Calculated properties

Compound	Symmetry	System	Theory	Remark	Result	measured
In4GaAlP6	Pm, No. 6	uniaxially strained by -3% along [100]	HSE06@PBE	-	computed bandgap 1.5 eV	-
TaTiN2	P-6, No. 174	-	RPBE	doubtful: it includes the strain energy of another functional's geometry	heat of formation -1.2 eV atom⁻¹	-
MnNbP2	P-3m1, No. 164	at 3 gigapascals	PBE	-	electronic DOS in a window of about ±0.2 eV centered on the Fermi energy 0.563 states/eV per atom; mean Fermi velocity ⟨vF⟩ 3.107 10⁵ m/s; electron spin polarization in an energy window around EF -8.77 %; largest atomic spin magnetic moment 1.957 Bohr magnetons	-
H2GeMoO6	R-3, No. 148	constrained to the H2SnMoO6 lattice	GW (G0W0 from PBE)	-	computed bandgap 2.0 eV	-
ordered AlP0.5As0.5	P3m1, No. 156	-	LDA	-	unit cell dimension a 3.911 Å; c lattice constant 19.15 Å; theoretical density 3.139 g/cm³; mean distance to the closest neighbouring atom 2.378 Å; smallest first-neighbour distance of aluminum 2.353 Å; maximum first-shell Al–neighbour separation r_max 2.434 Å	-
SiO2	P6422	-1.6% biaxial strain in the (0001) plane	non-SCC DFTB (tight binding)	without LO-TO splitting	highest phonon wavenumber at q = 0 (without LO–TO splitting) 1225 1/cm	unstrained SiO2 (rutile (stishovite), P42/mnm): highest zone-centre phonon 967 cm⁻¹ (Raman scattering)
α-SnO	-	-	PBE+D3(BJ)	-	unit cell dimension a 3.838 Å; c lattice constant 4.760 Å; theoretical density 6.383 g/cm³; mean distance to the closest neighbouring atom 2.241 Å; smallest first-neighbour distance of tin 2.241 Å; maximum first-shell Sn–neighbour separation r_max 2.241 Å	a = 3.81 Å (tP4), density 6.45 g/cm³ (tetragonal, 298 K)
WMo3Te8	Pmm2	-	rVV10	-	cell volume per atom 27 Å³/atom	-